DFT results

Crystal; Space group; System; Functional; Remark; Result; experimental value
NaO3Cl; P21/m; -; GGA-PBEsol; -; Na-site bond length averaged over the 9 nearest neighbours 2.682 Å; -
H2CoO2; P-3m1; -; rev-vdW-DF2; -; cell volume per atom 7.7 Å³ per atom; -
CdS (cadmium(II) sulfide); P63/mmc; +1% biaxial strain in the (11-20) plane; PET-OMat-S (machine-learned potential); -; "strain energy 1.259 meV/atom; average in-plane stress (tensile positive) 0.951 GPa"; -
Be2Hf2AlSb; P-6m2; +0.8% biaxial strain in the (0001) plane; LDA; -; lattice strain Δd/d0 of the (0001) planes -0.755 %; -
KAlTe2; I4/mcm; -1% biaxial strain in the (001) plane; BLYP+D3; -; calculated direct band gap 1.757 eV; -
Nb3Sb; Pm-3n; -0.8% uniaxial strain along [001]; PET-OMat-S (machine-learned potential); -; cell volume per atom 18.8 Å³ per atom; unstrained Nb3Sb (Pm-3n): volume = 18.19 Å³/atom (diffraction)
YFeO3 (YFO); Pm-3m; -; PET-OMat-S (machine-learned potential); -; B0 94 GPa; -
TaW2N3; P-6m2; +2% uniaxial strain along [0001]; GGA-PBE; -; N(E) within ~0.4 eV of EF 0.391 states/eV per atom; -
NaSc2AuO4; C2/m; -0.8% uniaxial strain along [100]; GGA-PBE; -; "longest Sc bond length in the first coordination shell 2.202 Å; average strain perpendicular to the loading direction 0.272 %"; -
Cd2STe; R3m; -; LDA; -; B0 52 GPa; -
TaNbO5; Pmn21; +1.5% biaxial strain in the (010) plane; HSE06@PBE; -; calculated energy band gap 3.81 eV; -
Ti2PtNiSi2; P21/m; -; SCAN; -; N(E) within ~0.4 eV of EF 0.450 states/eV per atom; -
NbMo; Cmmm; -3% biaxial strain in the (001) plane, other dimensions held; LDA; -; "N(E) within ~0.2 eV of EF 0.548 states/eV per atom; ⟨vF⟩ 8.714 10⁵ m/s; strain energy 54.61 meV/atom; average in-plane stress (tensile positive) -18.87 GPa"; -
Cd3S2Se; P3m1; +1% uniaxial strain along [0001]; MACE-MPA-0 (machine-learned potential); -; cell volume per atom 27.7 Å³ per atom; -
Al2ScN3; P3m1; +3% uniaxial strain along [1-100]; GGA-PBEsol; without LO-TO splitting; highest Γ-point phonon frequency 791 cm-1; -
ordered Rb0.5Na0.5LiCl3; Pmm2; at 1.5 GPa; PBE+D3; doubtful: it relaxed to a cell whose proportions differ from the given one's by over 8%; cell volume per atom 22.0 Å³ per atom; -
TiMoGe2Si2; F222; -; PET-OMat-S (machine-learned potential); -; ΔEf -0.38 eV atom⁻¹; -
ordered Ba0.5Sr0.5Mg2As2; P-3m1; -; GGA-PBE; -; calculated energy band gap 1.11 eV; -
Ba3Zr2TiO9; P4/mmm; +1% uniaxial strain along [110], other dimensions held; HSE06; -; calculated energy band gap 3.22 eV; -
WSnS4; P-6m2; -; PBE+D3(BJ); -; ΔEf -0.48 eV atom⁻¹; -
RhPt; P4/mmm; +0.8% biaxial strain in the (110) plane; CHGNet 0.3.0 (machine-learned potential); -; cell volume per atom 15.0 Å³ per atom; -
ordered Ga0.75Al0.25N; P3m1; -; GGA-PBEsol; -; cell volume per atom 11.2 Å³ per atom; -
ordered In0.5Ga0.5P0.5Sb0.5; P3m1; -1.2% biaxial strain in the (0001) plane; GGA-PBEsol; without LO-TO splitting; highest Γ-point phonon frequency 331 cm-1; -
WMoCrN3; R32; -; SevenNet-l3i5 (machine-learned potential); -; "Hill-averaged shear modulus GH 132.2 GPa; E_VRH 347.9 GPa; elastic stiffness constant C11 499.2 GPa; elastic stiffness constant C12 248.6 GPa; elastic stiffness constant C13 165.3 GPa; elastic stiffness constant C33 674.0 GPa"; -
CeNO4; Cmcm; +1.5% uniaxial strain along [100]; GGA-PBE; -; "maximum spin magnetic moment on a single atom 0.557 Bohr magnetons; strain energy 0.454 meV/atom; σ (uniaxial, tension positive) 0.789 GPa"; -
BaCoSnTe4; I-4; -; MS2; -; maximum spin magnetic moment on a single atom 2.319 Bohr magnetons; -
Ga7AlP6Sb2; Pm; -; GFN1-xTB (tight binding); -; cell volume per atom 23.6 Å³ per atom; -
ordered Sn0.5Ge0.5; C2/m; +0.75% biaxial strain in the (001) plane; GFN1-xTB (tight binding); -; cell volume per atom 20.0 Å³ per atom; -
Hg3Zn2Se2Te3; R3m; -; PET-OMAD-S (machine-learned potential); -; B0 46 GPa; -
Sn2Pt3S2Se8; P-3m1; -; PBE+D3(BJ); -; "crystallographic density Dx 7.819 g/cc; avg. NN distance rNN 2.574 Å; unit-cell edge length a 3.771 Å; c 26.19 Å; Sn-site bond length averaged over the 6 nearest neighbours 2.666 Å"; -
In3AlSb4; Pmm2; -; LDA; -; calculated energy band gap 0.00 eV; -
ordered PbZr0.5Ti0.5O3; P4/mmm; -; r²SCAN; doubtful: it includes the strain energy of another functional's geometry; ΔEf -2.62 eV atom⁻¹; -